monoclinic Ba₂CaB₂Se₆ (space group C2/m, #12) by HSE06 => volume 28 Å³/atom
tetragonal NiZnC₄N₄ (space group P4₂/mcm, #132) by r2SCAN => volume 18 Å³/atom
Pu3Al (space group P4mm), +2.4% biaxial strain in the (001) plane by PET-OMat-S (machine-learned potential) => volume 22 Å³/atom
Rb2LiAlH6 (space group Fm-3m) by HSE06 => volume 13 Å³/atom
Pb3SnS4 (space group C2/c), -1.5% uniaxial strain along [001] by r2SCAN => volume 26 Å³/atom
tetragonal GeTiO₃ (space group P4mm, #99) by HSE06 => volume 13 Å³/atom
C10H4As2S2 (space group P21/c) by r2SCAN+D4 => volume 15 Å³/atom
L12 VCo₃, biaxially strained by +2.4% in the (001) plane by TM => volume 11 Å³/atom; vs measured: unstrained VCo3 (P6/mmm): volume 11.21 Å³/atom (diffraction)
monoclinic AlGaNb₂O₈ (space group Cm, #8), [001] axis strained uniaxially by -0.5% by PET-MAD-S 1.6+D3(BJ) (machine-learned potential) => volume 12 Å³/atom
Ag3In4 (space group R-3m) by PET-OMAD-S (machine-learned potential) => volume 21 Å³/atom
KScRu2O6 (space group P4/mmm) by AM05 => volume 11 Å³/atom
tetragonal Li₂SrNb₂O₇ (space group I4/mmm, #139), biaxially strained by -1% in the (001) plane by r2SCAN => volume 12 Å³/atom; vs measured: unstrained Li2SrNb2O7 (I4/mmm): volume 11.76 Å³/atom (diffraction)
rhombohedral Mg₂CoCuO₆ (space group R3, #146) by PET-OMat-S (machine-learned potential) => volume 10 Å³/atom
orthorhombic Nb₂Ga₃ (space group Cmcm, #63) by SevenNet-0 (machine-learned potential) => volume 17 Å³/atom
tetragonal Cu₂ZnO₄ (space group I4₁/a, #88) by PBEsol => volume 10 Å³/atom
orthorhombic Gd₂ZnBi₂ (space group Ibam, #72) by PBE+U => volume 29 Å³/atom
tetragonal KLaSn₂O₆ (space group P4/mmm, #123) by r2SCAN => volume 13 Å³/atom
tetragonal CoSn₂ (space group I4/mcm, #140), biaxially strained by +1.6% in the (100) plane by vdW-DF2 => volume 21 Å³/atom; vs measured: unstrained CoSn2 (I4/mcm): volume 18.42 Å³/atom (diffraction)
orthorhombic MnFe₅GeGa (space group Amm2, #38), [010] axis strained uniaxially by +0.5% by MACE-MPA-0 (machine-learned potential) => volume 12 Å³/atom
orthorhombic Sr₃Zn₆Ga₃PbGe₂ (space group Fmm2, #42) by PBEsol => volume 21 Å³/atom
hexagonal RbSrSb (space group P6₃/mmc, #194) by HSE12 => volume 37 Å³/atom
triclinic HfTiMo₂O₁₀ (space group P1̄, #2), [001] axis strained uniaxially by +2.4% by SevenNet-l3i5 (machine-learned potential) => volume 17 Å³/atom
Sr2Nb2O7 (space group C2/m) by r2SCAN => volume 18 Å³/atom; vs measured: Sr2Nb2O7 (Cmc21): volume 13.58 Å³/atom (diffraction)
tetragonal BaPdSiGe₂ (space group I4mm, #107), biaxially strained by +1.5% in the (001) plane by PET-OMAD-S (machine-learned potential) => volume 21 Å³/atom
beta-NiMn, [001] axis strained uniaxially by -1% by r2SCAN => volume 12 Å³/atom; vs measured: unstrained NiMn (Pm-3m): volume 13.23 Å³/atom (diffraction)
tetragonal HfNi₄P₂ (space group P4₂/mnm, #136) by PBE => volume 12 Å³/atom
rhombohedral LaCuO₃ by BEEF-vdW => volume 12 Å³/atom; vs measured: volume 11.54 Å³/atom (diffraction)
Cu3Ni2 (space group P-3m1) by PBEsol => volume 12 Å³/atom
Tl-2212 (Ba₂CaCu₂Tl₂O₈), [100] axis strained uniaxially by +2.4% by PBEsol => volume 15 Å³/atom; vs measured: unstrained Ba2CaCu2Tl2O8 (I4/mmm): volume 14.52 Å³/atom (diffraction)
InAl7As7P (space group Cm), +3% biaxial strain in the (100) plane by PBEsol => volume 24 Å³/atom
triclinic C₂₂H₁₉NOSe (space group P1, #1) by HSE06+D3(BJ) => volume 10 Å³/atom; vs measured: volume 10.32 Å³/atom (100 K, diffraction)
rhombohedral Ga₅Al₂As₄Sb₃ (space group R3m, #160) by PET-OMAD-S (machine-learned potential) => volume 25 Å³/atom